At the DD-RSH-CAM level, B2PAs (space group I-42d) (+0.8% uniaxial strain along [001]) shows a calculated Eg^dir of 2.088 eV.
According to SevenNet-0+D3(BJ) (machine-learned potential), C9H14F6N2O4 (space group P21) has a min. optical phonon freq. at Γ (imag. as negative) of 22.03 cm^-1.
According to GGA-PBEsol, Pb6STe5 (space group C2/m) (+2% biaxial strain in the (010) plane) has an average volume per atom of 32.6 Å3/atom.
At the r²SCAN level, rhodium germanide (space group F-43m) shows an electronic DOS in a window of about ±0.2 eV centered on the Fermi energy of 0.371 states/eV per atom, a Fermi-surface average of vF of 8.835 10⁵ m/s and a relative total energy (Pnma phase taken as zero) of 527.5 meV atom⁻¹.
At the rMS-RPBEl level, In5RuSc (space group P4/mmm) shows a ΔEf of -0.26 eV atom⁻¹.
According to EAM (force field), awaruite (FeNi3) has an average volume per atom of 10.4 Å3/atom. Measurements on it find a volume of 11.14 Å³/atom (diffraction).
At the HSE level, MnBeSe2 (space group P-4m2) (spins 120° spiral) shows a calculated bandgap energy of 2.90 eV.
According to GGA-PBEsol, Ni2TiSc (space group P4/mmm) has an electronic DOS in a window of about ±0.2 eV centered on the Fermi energy of 1.026 states/eV per atom and a Fermi-surface average of vF of 3.191 10⁵ m/s.